Simulation summary

CoLaMg2Ba (P4/mmm) by DFT-HSE06 (remark: doubtful: it includes the strain energy of another functional's geometry) => formation enthalpy 0.04 eV per atom
InPt2U (Fm-3m) by DFT-PBEsol (remark: not the ground state) => formation enthalpy -0.48 eV per atom
sodium hexafluoroscandate (Fm-3m) by DFT-r2SCAN => formation enthalpy -3.42 eV per atom
Cu2MgSiTe4 (I-42m) by PET-OMat-S+D3(BJ) (machine-learned potential) => formation enthalpy -0.20 eV per atom
CsRbAgSb (P21/m) by DFT-HSE06 => formation enthalpy -0.45 eV per atom
Ta2TiGe6 (C222) by DFT-r2SCAN => formation enthalpy -0.28 eV per atom
NaF2H (R-3m) by SevenNet-0 (machine-learned potential) => formation enthalpy -2.25 eV per atom; vs expt.: formation enthalpy = -915.1 kJ/mol (298 K)
Nb10Pb7 (P-31m) by DFT-HSE06 => formation enthalpy 0.20 eV per atom
Si3NbO8 (Cmmm) by DFT-HSE06 (remark: doubtful: it includes the strain energy of another functional's geometry) => formation enthalpy -1.88 eV per atom
Au2InSn2 (P63/mmc) by DFT-r2SCAN => formation enthalpy -0.17 eV per atom
wurtzite magnesium monosulfide, initial structure: wurtzite by DFT-r2SCAN => formation enthalpy -1.66 eV per atom; vs expt.: MgS (Fm-3m): formation enthalpy = -345 kJ/mol, or -1.79 eV/atom (298 K, thermochemical tables)
PbSn2Be2Te5 (I4mm) by DFT-r2SCAN => formation enthalpy -0.05 eV per atom
Ge6H22N2O6P2 (P2_1/c) by vdW-DF-C09 (remark: doubtful: it includes the strain energy of another functional's geometry) => formation enthalpy -0.52 eV per atom
FeY8Sb3Te4 (R-3m) by MACE-MPA-0 (machine-learned potential) => formation enthalpy -1.10 eV per atom
Ag2Cr2SnS6 (C2/m), C2/m order with 33% unlike pairs by DFT-r2SCAN (remark: doubtful: the cells may differ in a second way, such as a distortion that only some of them made, so their differences needn't come from the stated change) => formation enthalpy -0.64 eV per atom
AgPdTa (I4mm) by DFT-HSE06 => formation enthalpy -0.02 eV per atom
Bi2Ti2MgHf (I4mm) by DFT-r2SCAN => formation enthalpy -0.20 eV per atom
Al3InP2As2 (R3m) by GAM => formation enthalpy 0.06 eV per atom
BiInZr6 (Pm-3) by DFT-PBEsol => formation enthalpy -0.27 eV per atom
AgCuCo4 (P4/mmm) by SCAN (remark: doubtful: it includes the strain energy of another functional's geometry) => formation enthalpy 0.18 eV per atom
Zn8Ag3 (C2/m) by PET-OMat-S (machine-learned potential) => formation enthalpy -0.03 eV per atom
Co5Pt4Mn (P4/m) by DFT-PBEsol (remark: doubtful) => formation enthalpy -0.04 eV per atom
Ni3Mn2Rh3Fe8 (Amm2) by DFT-PBEsol (remark: doubtful) => formation enthalpy 0.01 eV per atom
ZnSrF4 (Cmcm) by SOGGA (remark: doubtful: it includes the strain energy of another functional's geometry) => formation enthalpy -3.01 eV per atom